First-principles data

formula	symmetry	case	theory	result	experimental value
HfSn3O8	P-4m2	-1% uniaxial strain along [001]	optB88-vdW	strain energy E_s 0.436 meV/atom; uniaxial stress σ (positive in tension) -1.072 GPa	-
NbRuAs	F-43m	-	DFT (LDA)	bulk modulus B_0 212 GPa	-
CdMg4S4Se	I-4m2	-3% biaxial strain in the (110) plane	DFT (r2SCAN)	static relative permittivity 6.8	-
L10 TiIr	-	-	HISS	computed band gap 0.00 eV	TiIr (phase not stated): band gap = 0 eV (a metal, no gap)
cubic K2NaRhF6	#225	-	DFT (LDA)	atomic volume 13.6 A^3/atom	volume = 14.62 Å³/atom (diffraction)
Li2AgBiBr6	R3	-	DFT (r2SCAN)	lowest optical phonon frequency at Γ (imaginary shown as negative) 39.85 cm⁻¹; orientationally averaged electronic relative permittivity ε_r,∞ 4.408; directionally averaged long-wavelength refractive index 2.099; optical birefringence (extraordinary minus ordinary) -0.002	-
trigonal SrZn2F6	#162	-1% uniaxial strain along [1-100]	DD-RSH-CAM	computed smallest valence-to-conduction band gap at the same k-point 11.92 eV	-
tetragonal Ag3Zn	#139	-	PBEsol+SOC	density of states within about 0.2 eV of the Fermi energy 0.277 states/eV per atom	-